DFT results

According to r²SCAN, Cr<sub>Si</sub> in modified spinel Mg<sub>2</sub>SiO<sub>4</sub> (1 out of 4) (remark: doubtful: two programs disagree under PBEsol) has a maximum local spin moment of 1.853 μB.
Experimentally, KFeF3 (Pm-3m) has an ordered moment of 4.4 μB (perovskite, for Fe, neutron diffraction). At the HSE level, KFeF3 [Pm-3m] shows a maximum local spin moment of 3.746 μB.
In experiments on Sr2Fe3O3S2 (Pbam), the ordered moment is 3.75 μB (for Fe, 2 K, neutron powder diffraction). According to HSE03, Sr2Fe3O3S2 [Pbam] has a maximum local spin moment of 3.449 μB.
According to GGA-PBEsol, Gd<sub>2</sub>Bi<sub>2</sub>S<sub>3</sub>O<sub>3</sub> [Cm] has a maximum local spin moment of 6.770 μB.
At the BEEF-vdW level, LaPuBr6 [P-3] shows a maximum local spin moment of 5.052 μB.
According to LDA, InNiF<sub>6</sub> [R-3] has a maximum local spin moment of 0.755 μB.
At the PBE0 level, the neutral vanadium self-interstitial in BeV<sub>2</sub>O<sub>6</sub> [C2] (supercell of 36 atoms) (remark: doubtful: differences from other cells or methods may come from unequal k-meshes, smearings or other settings) shows a maximum local spin moment of 0.856 μB.
According to HISS, the (010) facet of Ca<sub>2</sub>ScOsO<sub>6</sub> [P2<sub>1</sub>/c] (8.4 Å slab) (remark: not the ground state) has a maximum local spin moment of 1.756 μB.
At the r²SCAN level, a (11-20) film of FrCrSe2 (about 8 Å thick (on the ordered crystal's own axes), with Cs for the outermost Fr) shows a maximum local spin moment of 3.272 μB.
According to vdW-DF2, the (100) facet of Mg<sub>4</sub>NiO<sub>5</sub> [C2/m] (12.8 Å slab) has a maximum local spin moment of 1.541 μB.
At the r²SCAN level, CaCoTeO<sub>5</sub> [C2/c] shows a maximum local spin moment of 2.498 μB.
According to r²SCAN, the (11-20) facet of CsErS<sub>2</sub> [R-3m] (4.0 Å slab) has a maximum local spin moment of 2.924 μB.
According to r²SCAN+rVV10, Na<sub>2</sub>MnSiO<sub>4</sub> [Pc] has a maximum local spin moment of 4.166 μB.
According to HSE, a (11-20) surface slab of BaMoF<sub>6</sub> (ca. 11 Å thick, in the ordered crystal's own setting, outermost F sites occupied by Br) has a maximum local spin moment of 1.740 μB.
At the GGA-PBEsol level, HfCrFeAl [F-43m] shows a maximum local spin moment of 2.535 μB.
At the HSE level, ferrous pseudobrookite (FeTi<sub>2</sub>O<sub>5</sub>) shows a maximum local spin moment of 3.550 μB.